Calculated properties

orthorhombic PdAu₇ (Cmmm, No. 65), uniaxial strain ∥ [100]: -3%, transverse dimensions constant; WC; density of states within about 0.2 eV of the Fermi energy 0.304 states/eV per atom; σ_uniaxial (tensile > 0) -7.064 GPa
Pt3Zn3SnSb (Pmm2); r²SCAN; density of states within about 0.2 eV of the Fermi energy 0.265 states/eV per atom
cubic Cd₃WS₆ (Fm3̄m, No. 225); WC; density of states within about 0.2 eV of the Fermi energy 0.813 states/eV per atom
hexagonal Y₂MnFeO₆ (P6̄m2, No. 187); PBEsol (remark: not the ground state); density of states within about 0.2 eV of the Fermi energy 0.293 states/eV per atom; spin polarization P close to the Fermi level 34.97 %; largest on-site spin moment 3.172 μ_B
rhombohedral AgNiAsCl (R3m, No. 160); PBEsol; density of states within about 0.2 eV of the Fermi energy 0.659 states/eV per atom; average Fermi velocity 2.813 10⁵ m/s
A15 Nb₃Sb, (111) plane strained biaxially by -1%; optB88-vdW; density of states within about 0.2 eV of the Fermi energy 0.622 states/eV per atom
orthorhombic ordered Nb₀.₅Ta₀.₅TiGe₂ (Pmmm, No. 47), external pressure of 16 GPa; r²SCAN; density of states within about 0.2 eV of the Fermi energy 0.459 states/eV per atom
orthorhombic ordered Ta₀.₅Nb₀.₅ (Cmmm, No. 65); revPBE; density of states within about 0.2 eV of the Fermi energy 1.446 states/eV per atom; average Fermi velocity 5.203 10⁵ m/s; arithmetic mean of the Voigt and Reuss shear moduli 49.67 GPa; Young's modulus (Voigt–Reuss–Hill average) 136.6 GPa; νH 0.375; vL (polycrystal) 4.495 km/s
hexagonal close-packed zinc; vdW-DF; density of states within about 0.2 eV of the Fermi energy 0.203 states/eV per atom; average Fermi velocity 13.39 10⁵ m/s
orthorhombic ordered Hf₀.₂₅Ti₀.₇₅ (Imm2, No. 44), -1.2% [100] uniaxial strain; vdW-DF2; density of states within about 0.2 eV of the Fermi energy 1.144 states/eV per atom; average Fermi velocity 2.513 10⁵ m/s; elastic strain energy 0.785 meV atom⁻¹; σ_uniaxial (tensile > 0) -1.302 GPa
monoclinic FeCr₂S₂Se₂ (C2/m, No. 12), (001) plane strained biaxially by +1.6%; vdW-DF-C09; density of states within about 0.2 eV of the Fermi energy 0.543 states/eV per atom; spin polarization P close to the Fermi level 86.86 %; largest on-site spin moment 3.053 μ_B
trigonal VHfS₂Se₂ (P3̄m1, No. 164); LDA (VWN); density of states within about 0.2 eV of the Fermi energy 0.413 states/eV per atom; spin polarization P close to the Fermi level 57.88 %; largest on-site spin moment 1.063 μ_B
PtSn4-type IrSn₄, ε_biax = +1.5% in the (001) plane, all other strains zero; PBE; density of states within about 0.2 eV of the Fermi energy 0.389 states/eV per atom
orthorhombic Re₃B (Cmcm, No. 63), (001) plane strained biaxially by -1.5%; SCAN; density of states within about 0.2 eV of the Fermi energy 0.530 states/eV per atom
cubic LiMg₂Zn (Fm3̄m, No. 225); PBE; density of states within about 0.2 eV of the Fermi energy 0.258 states/eV per atom; average Fermi velocity 10.90 10⁵ m/s
BaCuO2 (Cmmm); r²SCAN; density of states within about 0.2 eV of the Fermi energy 0.351 states/eV per atom; relative energy vs. the Cmcm polymorph 97.18 meV atom⁻¹
orthorhombic HfMoP₂ (Imm2, No. 44), -2.4% [001] uniaxial strain; PBEsol (remark: doubtful); density of states within about 0.2 eV of the Fermi energy 0.180 states/eV per atom
trigonal TaWSSe₃ (P3m1, No. 156), (0001) plane strained biaxially by +1.5%; LDA; density of states within about 0.2 eV of the Fermi energy 0.444 states/eV per atom
rhombohedral NbAg (R3̄m, No. 166); PBE; density of states within about 0.2 eV of the Fermi energy 0.876 states/eV per atom; average Fermi velocity 5.677 10⁵ m/s
hexagonal HfWN₂ (P6̄m2, No. 187); PBEsol; density of states within about 0.2 eV of the Fermi energy 0.324 states/eV per atom; average Fermi velocity 2.842 10⁵ m/s
cubic PbTiS₃ (Pm3̄m, No. 221); PBEsol; density of states within about 0.2 eV of the Fermi energy 0.322 states/eV per atom
D03 Mn₃Ga; PBEsol (remark: not the ground state); density of states within about 0.2 eV of the Fermi energy 1.345 states/eV per atom; average Fermi velocity 1.520 10⁵ m/s; spin polarization P close to the Fermi level 28.74 %; largest on-site spin moment 1.172 μ_B; vs measured: Mn3Ga (I4/mmm): ordered moment = 2 μB (powder, for Mn, neutron diffraction)
monoclinic Ge₃C (C2/m, No. 12), (010) plane strained biaxially by -1%; PBE; density of states within about 0.2 eV of the Fermi energy 0.069 states/eV per atom; elastic strain energy 2.208 meV atom⁻¹; mean in-plane stress σ∥ (positive = tensile) -2.098 GPa
hcp manganese, external pressure of 6 GPa; PBEsol; density of states within about 0.2 eV of the Fermi energy 1.335 states/eV per atom
rutile tungsten dioxide; PBE; density of states within about 0.2 eV of the Fermi energy 0.264 states/eV per atom
CaCu2Ge2 (I4/mmm); LDA; density of states within about 0.2 eV of the Fermi energy 0.296 states/eV per atom
hexagonal MoTaTe₄ (P6̄m2, No. 187); LDA; density of states within about 0.2 eV of the Fermi energy 0.536 states/eV per atom
rhombohedral NbMoS₄ (R3m, No. 160), +1.6% [11̄00] uniaxial strain; GFN1-xTB (tight binding); density of states within about 0.2 eV of the Fermi energy 0.754 states/eV per atom; elastic strain energy 1.638 meV atom⁻¹; σ_uniaxial (tensile > 0) 1.823 GPa
HFeS2 (Cmcm); PBEsol (remark: doubtful); density of states within about 0.2 eV of the Fermi energy 0.738 states/eV per atom
tetragonal MnNi₃Al₂ (P4/mmm, No. 123), -0.75% [100] uniaxial strain; r²SCAN; density of states within about 0.2 eV of the Fermi energy 0.488 states/eV per atom; spin polarization P close to the Fermi level -27.73 %; largest on-site spin moment 3.749 μ_B
AuCu3Sn4 (P2/m), +1.5% biaxial strain in the (001) plane; PBEsol; density of states within about 0.2 eV of the Fermi energy 0.330 states/eV per atom; mean in-plane stress σ∥ (positive = tensile) 1.643 GPa
trigonal WVSSe₃ (P3m1, No. 156); LDA; density of states within about 0.2 eV of the Fermi energy 0.446 states/eV per atom; spin polarization P close to the Fermi level -8.39 %; largest on-site spin moment 0.442 μ_B